First-principles data

HSE06 gives MgNiCuSn (space group F-43m) a ρ_calc of 7.30 g/cm3 and an E_compound − E_competing phases of 35 meV atom⁻¹.
r²SCAN predicts that Pd2La2S (space group P-3m1, no. 164) has a net magnetization of 0.00 μB/atom.
r²SCAN gives cubic EuF2 a K0 of 77 GPa. In experiments on EuF2 (Fm-3m), the bulk modulus is 64.4 GPa (fluorite, single crystal, 300 K, adiabatic, from single-crystal constants, ultrasonic pulse).
r²SCAN predicts that Al4Ni4Co3Si14 (space group R-3m, no. 166) has a G of 55 GPa and a Young's modulus (Y) of 147 GPa.
r²SCAN predicts that the (100) surface of ordered Cs0.5Rb0.5F (space group Pnma, no. 62) has a γ_surf of 0.26 J/m².
r²SCAN+U+rVV10 gives CuGeO3 (space group P-1, no. 2) a K0 of 105 GPa. Measurements on CuGeO3 (Pmma) find a bulk modulus of 40 GPa (energy-dispersive synchrotron X-ray diffraction).
r²SCAN+rVV10 gives the (150) surface of Al4Sb2Te3 (space group Imm2, no. 44) a γ_surf of 0.61 J/m².
r²SCAN+rVV10 predicts that Ba2BO3I (space group P-3m1, no. 164) has a net magnetization of 0.00 μB/atom.
r²SCAN gives Sn5Au3La2 (space group Cmc2_1, no. 36) a G of 23 GPa and a Young's modulus (Y) of 62 GPa.
r²SCAN gives Cu3Ba2O6 (space group P42_12, no. 90) a calculated Eg of 0.29 eV.
the study of doping limits (r²SCAN+rVV10, against HSE06's band edges) predicts that ordered Sn0.75Ge0.25Te (space group R3m, no. 160) has a p-type doping limit above the VBM of -0.56 eV.
r²SCAN gives NbCo4P2 (space group P42/mnm) a K0 of 224 GPa.
r²SCAN predicts that Tm3DyO6 (space group R3, no. 146) (remark: 4f moments left out) has a net magnetization of 0.00 μB/atom.
r²SCAN+rVV10 predicts that HgCu2SiTe4 (space group Pnma, no. 62) has a K0 of 40 GPa.
r²SCAN predicts that Th2LaC6 (space group C2/c, no. 15) has a net magnetization of 0.00 μB/atom.
PBEsol gives the (001) surface of α-WB a γ_surf of 3.04 J/m².
r²SCAN+rVV10 gives SrSn4S5 (space group I4/m) a calculated Eg of 0.44 eV.
r²SCAN predicts that Ba4SnO6 (space group R-3c) has a V/N of 18.1 A^3/atom.
r²SCAN predicts that RhInNiMgO6 (space group R3, no. 146) has a maximum local magnetic moment of 1.01 μ_B, a magnetic polarization J of 0.00 T, a spin polarization ratio at the Fermi energy (absolute value) of 100 % and a ferromagnetic stabilization energy relative to the lowest competing magnetic order of 24 meV per magnetic atom.
r²SCAN gives Lu7Pt16Cu8Be (space group I4/mmm) a K0 of 176 GPa.
r²SCAN gives TaNa3O4 (space group C2/m, no. 12) a ρ_calc of 5.38 g/cm3, an E_compound − E_competing phases of -100 meV atom⁻¹ and an energy of cohesion of 5.34 eV/atom.
r²SCAN gives ThZrO4 (space group P2/c) a net magnetization of 0.00 μB/atom.
r²SCAN predicts that the (112) surface of ZrCr4N5 (space group I4/m, no. 87) has a γ_surf of 2.08 J/m².
r²SCAN gives CuNiY6Ge4 (space group P2/c, no. 13) a formation energy from the elements of -0.77 eV/atom.
r²SCAN gives Sn2AgRh3 (space group C2/m, no. 12) a formation energy from the elements of -0.34 eV/atom.
r²SCAN+U gives Fe2O3 (space group Pna21) a net magnetization of 0.00 μB/atom. Experiment gives Fe2O3 (Pna21) a saturation moment per atom of 0.09378 μB (nanostructure, 5 K, SQUID magnetometry).
the study of doping limits (r²SCAN, against HSE06's band edges) predicts that ordered In0.0625Ga0.9375As (space group P3m1, no. 156) has a p-type doping limit above the VBM of -0.98 eV and an EC − EF at the n-type doping limit of -0.29 eV.
r²SCAN predicts that Hg2Pd9Ca (space group I4/mmm, no. 139) has a G of 38 GPa and a Young's modulus (Y) of 105 GPa.
r²SCAN gives AlZnPt5Ir (space group P4/mmm, no. 123) a V/N of 14.6 A^3/atom.
HSE06 gives α-Bi2O3 (space group P21/c) a V/N of 17.1 A^3/atom. As measured, it has a volume of 16.51 Å³/atom (diffraction).
r²SCAN predicts that the (21-30) surface of InAlO3 (space group P63mc) has a γ_surf of 1.49 J/m².
r²SCAN+U gives interstitial O in Pr2NiO4 (space group Cmce) (remark: 4f moments left out) an O binding energy (one added atom) of -0.35 eV, a lattice volume expansion due to a single oxygen interstitial of 8.9 Å³, a change in total magnetic moment of the cell on adding one O atom of 0.00 μ_B and a magnitude of the relaxation volume of a single O interstitial of 8.9 Å³.